DFT results

* Y2RuNi (#225): r²SCAN lattice constant a 6.767 Å
* awaruite (Ni3Fe): GGA-PBEsol density of states within about 0.4 eV of the Fermi level 0.869 states/eV per atom, spin polarisation near the Fermi level -59.85 %, largest spin moment on one atom 2.832 μB [experiment: ordered moment = 2.75 μB (for Fe, neutron diffraction)]
* MnAl (I41/amd): GGA-PBEsol volume 13.1 Å³/atom
* NbMoN (P4/nmm), (110) surface, 8.7 Å film: r2SCAN+SOC work function 3.84 eV
* NaCl-type USb (001), 9.1 Å film: r²SCAN magnetic moment 1.47 μB/atom
* SrLa2O4 (Fd-3m), Hf substituting for La, 1 in 8: r²SCAN net spin moment of the cell 1 μB, largest spin moment on one atom 0.034 μB
* Ra2FeTaO6 (#225), neutral oxygen vacancy defect (Vac_O), 40-atom cell, from the pure elements: MS1 (remark: not the ground state; doubtful: it includes the strain energy of another functional's geometry) formation energy 3.72 eV
* Ge5S2Se2Te (010) (#8), 3.9 Å film: HISS+SOC (remark: doubtful: it includes the strain energy of another functional's geometry) surface energy 0.06 J/m2
* LaAg2Zn (11-20) (#166), 4.6 Å film: HSE12+SOC (remark: doubtful: it includes the strain energy of another functional's geometry) surface energy 0.86 J/m2
* V2MoO6 (#136): GGA-PBEsol density of states within about 0.4 eV of the Fermi level 0.597 states/eV per atom, shear modulus (Hill average) 128.9 GPa, Young's modulus (Hill average) 333.5 GPa, elastic constant C11 373.1 GPa, elastic constant C12 272.0 GPa, elastic constant C13 173.8 GPa
* Ba2PdPH (P21/m): r²SCAN electron effective mass 0.64 m_e
* hexagonal ZnTiO3, silver on the titanium site (Ag_Ti), 1 in 8: PBEsol+SOC net spin moment of the cell 0.998 μB, largest spin moment on one atom 0.316 μB, largest orbital moment on one atom, in size 0.036 μB
* Ag4InBi (#216), lead on the indium site (Pb_In), 1 in 4: LAK (remark: doubtful: it includes the strain energy of another functional's geometry) substitution energy -0.10 eV
* CsCO3 (11-20) (#167), 8.9 Å film: r²SCAN surface energy 0.16 J/m2
* BeGeSb2 (#122), silicon on the germanium site (Si_Ge), 1 in 10: r²SCAN lattice constant a 5.863 Å, lattice constant c 11.78 Å, mean distance from the doped site to its 4 nearest neighbours 2.599 Å, change in volume per atom -0.319 %
* AlGaSeSTe (Cc): r²SCAN formation energy -0.80 eV/atom
* Ta2Al (I4/mcm), (101) surface, 13.9 Å film: GGA-PBEsol density of states within about 0.2 eV of the Fermi level 0.788 states/eV per atom
* CaY2Se4 (#10), arsenic on the selenium site (As_Se) (4-fold site), 1 in 16: HSE calculated widest gap near the Fermi level 0.986 eV, calculated gap between filled and empty levels 0.986 eV, net spin moment of the cell 1 μB, largest spin moment on one atom 0.522 μB
* Cu6TaVTe8 (#115), antimony on the tellurium site (Sb_Te) (next to 3 Cu and 1 V), 12.5% Sb: HSE calculated widest gap near the Fermi level 1.087 eV, calculated gap between filled and empty levels 0.000 eV
* orthorhombic CuGeO3 (Pmma): mBEEF (remark: not the ground state) largest spin moment on one atom 0.709 μB
* TiMo5PtAl (#25): GGA-PBEsol elastic Debye temperature 427.4 K
* GaAl2N2As (#156), cadmium on the aluminum site (Cd_Al) (site 3 of 4), 1 in 16: HSE (remark: doubtful: it includes the strain energy of another functional's geometry) substitution energy 2.00 eV
* GeSc2Te4 (#119): HSE lattice constant a 5.890 Å, lattice constant c 11.66 Å, density 5.525 g/cm³, mean distance to the nearest neighbour 2.895 Å, shortest distance between two atoms 2.869 Å
* RhIn2 (111) (#225), 10.9 Å film: HSE (remark: doubtful: it includes the strain energy of another functional's geometry) surface energy 0.89 J/m2
* HfTa5Mo4 (110) (#123), 4.5 Å film: r²SCAN calculated band gap 0.00 eV
* Pt2BiTe3 (#164), tin on the bismuth site (Sn_Bi), 1 in 6: mBEEF (remark: doubtful: it includes the strain energy of another functional's geometry) substitution energy -0.16 eV
* CaSnF6 (Fm-3m), (001) surface, 8.4 Å film: GGA-PBEsol electron affinity 4.15 eV
* Rh8Pt3 (#12), neutral rhodium vacancy defect (Vac_Rh) (site 1 of 4), 33-atom cell: r²SCAN density of states within about 0.4 eV of the Fermi level 1.409 states/eV per atom
* Ir2Ni (001) (#62), 15.8 Å film: DFT-LDA work function 5.40 eV
* Rb2Li2PbO4 (010) (#12), 6.9 Å film: MACE-MPA-0 (machine-learned potential) surface energy 0.70 J/m2
* CdPSe2S (#12), 2D sheet, 2 layers: LDA+SOC electron effective mass 0.17 m_e
* Cd5Zn3S6Te2 (R3m), neutral S vacancy (site 5 of 6), 48-atom cell: HSE calculated widest gap near the Fermi level 0.349 eV, calculated gap between filled and empty levels 0.349 eV, net spin moment of the cell 0.004 μB, largest spin moment on one atom 0.000 μB